DFT results

Crystal & Symmetry & Case & lab value & Theory & Remark & Result \\
\hline
monoclinic AlAs$_2$Ga$_5$Sb$_4$ & Cm & - & - & DFT (r2SCAN) & - & heat of formation -0.3 eV atom⁻¹ \\
monoclinic AlNi$_3$Pd$_2$ & C2/m & - & - & DFT-PBEsol & - & volume per atom 12 Å³/atom \\
HfTi2SnS8 & P3m1 & at 2 GPa & - & B3PW91 & - & computed VBM–CBM gap 1.5 eV \\
tetragonal Li$_3$NiO$_2$ & P4$_2$/mnm & - & - & mBEEF & - & max. atomic spin moment m$_s$ 0.885 μB \\
tetragonal PdTl$_6$ & P4/mmm & - & - & TPSS & - & D(E) averaged from about 0.2 eV below to about 0.2 eV above E$_F$ 0.551 states/eV per atom \\
rhombohedral Au$_2$C$_3$Ga$_2$ & R3m & cell parameters taken from Au$_2$Al$_2$C$_3$ & - & AM05 & - & computed VBM–CBM gap 0.0 eV \\
GaAl3As2P2 & Pm & - & - & HSE06@PBE & - & computed minimum vertical band gap 2.127 eV \\
SrV10O15 & Cmce & - & - & DFT-PBEsol & - & computed VBM–CBM gap 0.0 eV \\
rhombohedral Ru$_4$Ta$_3$Zn & R$\bar{3}$m & - & - & PET-OMat-S (machine-learned potential) & - & Hill shear modulus 86.09 GPa; VRH-averaged elastic modulus E 229.9 GPa; elastic stiffness constant C$_{11}$ 364.0 GPa; elastic stiffness constant C$_{12}$ 173.9 GPa; elastic stiffness constant C$_{13}$ 160.2 GPa; elastic stiffness constant C$_{33}$ 376.7 GPa \\
monoclinic AgGa$_3$La$_2$Pd$_3$Pt & Cm & biaxially strained by -3% in the (001) plane & - & DFT-PBEsol & - & volume per atom 19 Å³/atom \\
cubic C$_3$Sc$_4$ & I$\bar{4}$3d & -2.4% equibiaxial strain in (110), other strain components zero & - & r2SCANh & - & computed minimum vertical band gap 0.871 eV \\
PS3F & Pc & +2.4% biaxial strain in the (100) plane & - & r2SCAN+D3(BJ) & - & computed VBM–CBM gap 2.4 eV \\
tetragonal CoFeSn$_2$Zr$_2$ & P42$_1$2 & - & - & MS1 & doubtful & heat of formation -0.4 eV atom⁻¹ \\
hexagonal CaNiSi$_2$ & P6$_3$/mmc & - & - & HISS & - & computed VBM–CBM gap 0.0 eV \\
C10H12O8 & P-1 & - & - & r2SCAN+D3(BJ) & - & maximum distance from C to its first-shell neighbors 1.501 Å \\
rhombohedral CaHfO$_3$ & R$\bar{3}$ & - & - & DD-RSH-CAM & - & computed VBM–CBM gap 8.1 eV \\
tetragonal CoNRhSr$_2$ & P4/mmm & - & - & DFT-PBEsol & - & bulk modulus 70 GPa \\
monoclinic Co$_2$FeMnPd$_6$ & P2$_1$/m & - & - & DFT (r2SCAN) & - & total magnetic moment per atom 1.3 μB per atom \\
α-BiFeO$_3$ & - & +3.6% [0001]/[11$\bar{2}$0] shear strain & - & vdW-DF-cx & - & computed VBM–CBM gap 0.9 eV \\
orthorhombic AlNi$_4$Ru$_3$ & Pmmm & biaxially strained by -0.75% in the (001) plane & - & DFT (r2SCAN) & - & D(E) averaged from about 0.2 eV below to about 0.2 eV above E$_F$ 1.097 states/eV per atom; strain-induced change in total energy 1.355 meV per atom; mean in-plane stress σ$_∥$ (positive = tensile) -2.404 GPa \\
NbW3Ni4Ge4 & Pm & - & - & DFT (r2SCAN) & - & D(E) averaged from about 0.4 eV below to about 0.4 eV above E$_F$ 0.432 states/eV per atom \\
tetragonal BiCa$_2$Cu$_2$Sb & P$\bar{4}$m2 & - & - & SevenNet-0 (machine-learned potential) & - & elastic stiffness constant C$_{44}$ 14.61 GPa; ν$_H$ 0.338; v$_L$ (polycrystal) 3.400 km s⁻¹; S-wave velocity of the polycrystalline material 1.681 km s⁻¹; Θ$_D$ (elastic) 193.9 K \\
tetragonal GaTl$_2$Zr & I4/mmm & - & - & DFT (r2SCAN) & - & D(E) averaged from about 0.2 eV below to about 0.2 eV above E$_F$ 0.301 states/eV per atom; mean carrier speed at the Fermi energy 7.705 10⁵ m/s \\
monoclinic FeNi$_6$Pd$_2$ & C2/m & - & - & DFT-PBEsol & - & lattice parameter along the a axis 10.75 Å; b lattice parameter 3.564 Å; c lattice constant 5.704 Å; mass per unit volume 9.939 g/cc; mean nearest-neighbour (NN) spacing 2.464 Å; β (conventional cell) 108.4 deg \\
L12 LaPd$_3$ & Pm$\bar{3}$m & - & volume 18.98 Å³/atom (diffraction) & DFT (r2SCAN) & - & volume per atom 19 Å³/atom \\
rhombohedral MoPt$_4$ & R$\bar{3}$m & - & - & WC & - & heat of formation -0.1 eV atom⁻¹ \\
hexagonal Ag$_6$GaZn & P$\bar{6}$m2 & - & - & DFT-PBEsol & - & volume per atom 16 Å³/atom \\
orthorhombic Ag$_3$KS$_2$Se$_2$Zr & Cmm2 & biaxially strained by +3% in the (001) plane & - & DFT-PBEsol & - & CBM effective mass 0.28 m_0 \\
NiGaSe2 & P-4m2 & at 3 GPa & - & PET-OMat-S (machine-learned potential) & - & volume per atom 21 Å³/atom \\
orthorhombic SbTe$_3$ & Cmcm & - & - & vdW-DF-cx & - & D(E) averaged from about 0.2 eV below to about 0.2 eV above E$_F$ 0.580 states/eV per atom \\
tetragonal AsCu$_5$Ti & P4/mmm & - & - & DFT-PBEsol & - & D(E) averaged from about 0.2 eV below to about 0.2 eV above E$_F$ 0.695 states/eV per atom \\
tetragonal AgCrPd$_2$ & P4/mmm & - & - & DFT (r2SCAN) & - & volume per atom 15 Å³/atom \\